{"compound": "Mg2 Pd5 Y1", "space_group": "I4/mmm, tetragonal", "system": "substitutional cadmium impurity at the magnesium site, 1 out of 8", "method": "r2SCAN+SOC", "remark": "doubtful: it includes the strain energy of another functional's geometry", "substitution energy [eV]": 0.6}
{"compound": "Z-phase NbCrN", "system": "neutral boron interstitial defect, 24-atom simulation cell, with respect to the elemental phases", "method": "r²SCAN", "formation energy [eV]": 1.8}
{"compound": "YAlSi", "space_group": "P31m", "system": "neutral B interstitial, 27-atom cell", "method": "PBEsol", "density of states within about 0.4 eV of the Fermi level [states/eV per atom]": 0.384}
{"compound": "F5 La1 Mn1", "space_group": "C2/c, monoclinic", "system": "substitutional scandium impurity at the lanthanum site, 1 out of 4", "method": "BEEF-vdW", "remark": "not the ground state", "net spin moment of the cell [μB]": 20, "largest spin moment on one atom [μB]": 4.597}
{"compound": "chalcopyrite CuAlTe2", "system": "substitutional gold impurity at the aluminum site, 1 out of 10", "method": "HSE06", "calculated widest gap near the Fermi level [eV]": 1.745, "experimental value": "undoped CuAlTe2 (chalcopyrite, I-42d): band gap = 2.06 eV (300 K)"}
{"compound": "Hg3 Se2 Te3 Zn2", "space_group": "Cm, monoclinic", "system": "neutral zinc-site vacancy (next to 2 Se and 2 Te), 30-atom simulation cell, with respect to the elemental phases", "method": "r2SCAN+rVV10+SOC", "remark": "doubtful: it includes the strain energy of another functional's geometry", "formation energy [eV]": 2.0}
{"compound": "Ga1 In2 N5 Sc2", "space_group": "R-3m, rhombohedral", "system": "neutral scandium-site vacancy, 30-atom simulation cell, with respect to the elemental phases", "method": "PBEsol", "remark": "doubtful", "formation energy [eV]": 8.9}
{"compound": "Cu4 Hf1 Y1", "space_group": "P4/mmm, tetragonal", "system": "(110) surface plane, slab thickness = 9.4 Å", "method": "HSE06", "density of states within about 0.2 eV of the Fermi level [states/eV per atom]": 0.524}
{"compound": "Ga3 S4", "space_group": "I41/amd, tetragonal", "system": "substitutional zinc impurity at the gallium site (4-fold site), 1 out of 12", "method": "PBEsol", "substitution energy [eV]": -0.9}
{"compound": "As1 Ca2 I1", "space_group": "R-3m, rhombohedral", "method": "HSE06", "volume [Å³/atom]": 31, "experimental value": "volume = 31.10 Å³/atom (diffraction)"}
{"compound": "Pb3 S1 Se3 Sn1", "space_group": "Amm2, orthorhombic", "system": "neutral interstitial selenium, periodic cell with 32 atoms", "method": "r²SCAN", "remark": "doubtful: the cells may differ in a second way, such as a distortion that only some of them made, so their differences needn't come from the stated change", "calculated gap between filled and empty levels [eV]": 0.165}
{"compound": "Ir1 Ta3 Zr2", "space_group": "P63/mmc, hexagonal", "system": "(10-10) surface plane, slab thickness = 9.5 Å", "method": "HSE06", "remark": "doubtful: it includes the strain energy of another functional's geometry", "surface energy [J/m2]": 2.6}
{"compound": "HfRh3Ge2", "space_group": "P63/mmc", "system": "(10-10) surface, 7.3 Å film", "method": "mTASK", "work function [eV]": 4.2}
{"compound": "As1 Ir1 Te1", "space_group": "P21/c, monoclinic", "system": "(001) surface plane, slab thickness = 12.4 Å", "method": "HSE06", "calculated smallest direct gap [eV]": 0.758}
{"compound": "Mo1 Te8 Ti2 W1", "space_group": "P-6m2, hexagonal", "method": "rVV10", "density of states within about 0.4 eV of the Fermi level [states/eV per atom]": 0.430}
{"compound": "Pd1 S6 Ta2", "space_group": "C2/m, monoclinic", "system": "substitutional chlorine impurity at the sulfur site (site 2 of 3), 1 out of 18", "method": "PET-OMAD-S (machine-learned potential)", "remark": "doubtful: it includes the strain energy of another functional's geometry", "substitution energy [eV]": -0.2}
{"compound": "Ga1 Mg1 Ni1 Ru1", "space_group": "F-43m, cubic", "system": "(110) surface plane, slab thickness = 4.2 Å", "method": "r²SCAN", "mean distance to the nearest neighbour [Å]": 2.542, "distance between the film's outermost nuclei [Å]": 3.184, "shortest distance between two atoms [Å]": 2.498}
{"compound": "Ge3 Ir4 Pb1", "space_group": "Pm, monoclinic", "method": "r2SCAN-L", "remark": "doubtful: it includes the strain energy of another functional's geometry", "energy of mixing from IrGe and IrPb in the Pnma structure [meV/atom]": 50.45}
{"compound": "Fe1 Pt1 Sb2 Zr2", "space_group": "I-42d, tetragonal", "system": "neutral platinum-site vacancy, periodic cell with 24 atoms", "method": "r²SCAN", "mean outward shift of the defect site's first shell of neighbours [Å]": -0.091, "largest shift of a host atom [Å]": 0.155}
{"compound": "Al1 La2 Rh3", "space_group": "R-3m, rhombohedral", "system": "neutral hydrogen interstitial defect, periodic cell with 24 atoms", "method": "OFR2", "density of states within about 0.4 eV of the Fermi level [states/eV per atom]": 0.445}
{"compound": "Al1 Ga3 Pt2 Si2 Sr2", "space_group": "C2, monoclinic", "method": "r²SCAN", "mean distance from Al to its 8 nearest neighbours [Å]": 2.814, "mean distance from Ga to its 8 nearest neighbours [Å]": 2.820}
{"compound": "P1 Rb1 S3", "space_group": "Immm, orthorhombic", "system": "neutral antisite sulfur on the phosphorus sublattice, 40-atom simulation cell, with respect to the elemental phases", "method": "r²SCAN", "formation energy [eV]": 2.9}
{"compound": "Ca2MgInO", "space_group": "P4/mmm", "method": "r2SCAN+D3(BJ)", "density of states within about 0.4 eV of the Fermi level [states/eV per atom]": 0.289}
{"compound": "Cu3SbSe4", "space_group": "Pmn21", "system": "neutral Cu vacancy (site 2 of 2), 32-atom cell", "method": "PBEsol", "density of states within about 0.4 eV of the Fermi level [states/eV per atom]": 0.397}
{"compound": "Bi2 S1 Te2", "space_group": "P-1, triclinic", "system": "neutral sulfur-site vacancy, 30-atom simulation cell, with respect to the elemental phases", "method": "BEEF-vdW", "remark": "doubtful: it includes the strain energy of another functional's geometry", "formation energy [eV]": 1.1}
{"compound": "CoSn4", "space_group": "P4/nbm", "system": "(100) surface, 9.3 Å film", "method": "HSE06", "density of states within about 0.2 eV of the Fermi level [states/eV per atom]": 0.469}
{"compound": "Ge1 Pb4 Te5", "space_group": "I4, tetragonal", "system": "(110) surface plane, slab thickness = 14.2 Å", "method": "r2SCAN+rVV10", "electron affinity [eV]": 3.3}
{"compound": "Ge2 Si3 Sn1", "space_group": "I-4m2, tetragonal", "system": "(100) surface plane, film thickness: 8.0 Å, termination: H", "method": "WC", "electron affinity [eV]": 3.5}
{"compound": "Nb5Te4", "space_group": "I4/m", "system": "Al substituting for Nb (7-fold site), 6.67% Al", "method": "r²SCAN", "remark": "doubtful: the cells may differ in a second way, such as a distortion that only some of them made, so their differences needn't come from the stated change", "density of states within about 0.4 eV of the Fermi level [states/eV per atom]": 0.501}
{"compound": "Ba2 La6 S5 Te3", "space_group": "Imm2, orthorhombic", "method": "PBEsol", "formation energy [eV/atom]": -1.9}
{"compound": "O5 V1 Y2", "space_group": "C2/c, monoclinic", "system": "substitutional antimony impurity at the vanadium site, 1 out of 4", "method": "r²SCAN", "net spin moment of the cell [μB]": 2, "largest spin moment on one atom [μB]": 0.771}
{"compound": "Ag1 Au1 Cu2 Sn2", "space_group": "Cmcm, orthorhombic", "system": "(010) surface plane, slab thickness = 6.3 Å", "method": "r²SCAN", "work function [eV]": 4.2}